Simulation summary

Task: estimate the r2SCAN result for the (110) surface of ScNiSn (F-43m) (10.8 Å film).
Answer: mean NN distance 2.560 Å, film thickness t from the outermost nuclear positions 8.638 Å and shortest interatomic distance 2.504 Å

Q: What does optB88-vdW give for orthorhombic Pt6Ir4AlCo (Amm2) (remark: not the ground state)?
A: The near-Fermi-level density of states (DOS, window half-width ≈ 0.4 eV) is 1.290 states/eV per atom, the spin polarization P close to the Fermi level is -11.37 % and the largest on-site spin moment is 1.697 μ_B.

Q: What does HSE06 give for monoclinic YScFe2CGe2 (010) (Cm) (thickness t = 5.8 Å) (remark: doubtful: it includes the strain energy of another functional's geometry)?
A: The γ_surf is 1.5 J/m2.

Task: estimate the MACE-MPA-0 (machine-learned potential) result for monoclinic TiO2 (C2/c).
Answer: mean atomic volume 20 A^3/atom
Experimentally, TiO2 (P42/mnm) has a volume of 10.39 Å³/atom (300 K, diffraction).

Q: What does EAM (force field) give for Co2Pt3NiCuAu (P-1)?
A: The transverse sound velocity v_t of the polycrystalline aggregate is 1.802 km s⁻¹ and the θ_D from the mean sound velocity is 257.2 K.

Task: estimate the PET-OMAD-S+D3(BJ) (machine-learned potential) result for a two-dimensional crystal of 1T-HfS2 (N = 3 layers).
Answer: cleaving energy 0.7 J/m2

Task: estimate the r2SCAN+D3(BJ) result for In replacing Ga (In_Ga) (site 2 of 2) in monoclinic CaGa4O7 (C2/c) (sublattice concentration 1/8) (remark: doubtful: it includes the strain energy of another functional's geometry).
Answer: ΔE_sub 1.4 eV

Q: What does PBEsol give for triclinic Co2Pt3Ni (P1)?
A: The lattice constant a is 2.671 Å, the unit cell dimension b is 4.597 Å, the lattice parameter c is 6.897 Å, the mass per unit volume is 16.15 g/cc, the mean NN distance is 2.515 Å and the Pt–neighbour distance averaged over the 12 closest atoms is 2.670 Å.